DFT results

YNi2Al2 in I4/mmm, (100) surface, 8.1 Å film; HSE06 hybrid DFT; work function Φ: 4.08 eV
Sn3Ge3Si8 in R3m, neutral Ge vacancy (site 2 of 3), 42-atom cell; DFT (PBEsol); electronic density of states near the Fermi level (within about 0.4 eV): 0.178 states/eV per atom
hexagonal Ca3PdGa3Ge2 in P-62m; r2SCAN+SOC; calculated band gap: 0.00 eV
monoclinic CsAu3Se2 in C2/m; r2SCAN meta-GGA; volume per atom: 31.5 Å³/atom [measured: CsAu3Se2 (P-3m1): volume 29.64 Å³/atom (diffraction)]
trigonal HfTa3C2 in P-3m1; r2SCAN+SOC; ΔEf: -0.74 eV/atom
monoclinic Li3NbO4 in P2/c, point defect Zn_Li (site 2 of 3), 1 in 12; HSE06 hybrid DFT; calculated largest gap near EF: 3.079 eV; calculated energy separation between the highest filled and lowest empty states: 1.363 eV; net spin magnetization integrated over the cell: 1 μ_B; largest local magnetic moment (spin contribution): 0.535 μ_B
tetragonal CuAg4Al4 in I4/mmm; PET-OMat-S (machine-learned potential); volume per atom: 16.2 Å³/atom
C15 NbCr2 in Fd-3m, Pd substituting for Cr, 1 in 16; r2SCAN meta-GGA; electronic density of states near the Fermi level (within about 0.4 eV): 1.038 states/eV per atom
rhombohedral Na3LuCl6 in R3; HSE06 hybrid DFT; calculated largest gap near EF: 6.900 eV; calculated energy separation between the highest filled and lowest empty states: 6.900 eV
delafossite YCuO2 in R-3m, Si substituting for O, 3.12% Si; DD-r2SCANH; calculated largest gap near EF: 2.662 eV; calculated energy separation between the highest filled and lowest empty states: 2.662 eV; net spin magnetization integrated over the cell: 2 μ_B; largest local magnetic moment (spin contribution): 0.375 μ_B [measured: undoped YCuO2 (phase not stated): optical gap 3.5 eV]
tetragonal Zr2Ti2CrN5 in I4mm, point defect Vac_Zr[0] (site 2 of 2), 50-atom cell; r2SCAN+rVV10 (remark: not the ground state; doubtful); net spin magnetization integrated over the cell: 14.6 μ_B
monoclinic IrCo7Ni2 in C2/m, (1 0 0)-oriented surface, 12.5 Å film; HISS (remark: doubtful: it includes the strain energy of another functional's geometry); surface energy per unit area: 2.25 J/m^2
ZrF4 in P21/c; HSE06 hybrid DFT; cell parameter a: 5.596 angstrom; unit-cell edge length b: 5.613 angstrom; unit-cell parameter c: 7.985 angstrom; ρ: 4.597 g/cm^3; mean distance to the closest neighbouring atom: 2.066 angstrom; ∠(a, c) of the conventional cell: 105.6 degrees [measured: a = 5.554, b = 5.639, c = 7.973 Å (293 K, X-ray diffraction, on the paper's own axes); ZrF4 (C2/c): density 4.6 g/cm³ (289 K)]
Ba2CdAsBi in Cmc21; PET-MAD-S 1.6+D3(BJ) (machine-learned potential); volume per atom: 35.4 Å³/atom
cubic UNi4Sn in F-43m, point defect Vac_Sn[0], 24-atom cell, from the pure elements; PET-OMat-S (machine-learned potential); energy of formation: 0.42 eV
cubic Ni in Fm-3m; DFT-LDA; electronic density of states near the Fermi level (within about 0.4 eV): 1.588 states/eV per atom; spin polarisation of the electronic states near the Fermi level: -59.58 %; largest local magnetic moment (spin contribution): 0.629 μ_B [measured: ordered moment 0.6 μB (fcc, for Ni, 0 K, neutron diffraction)]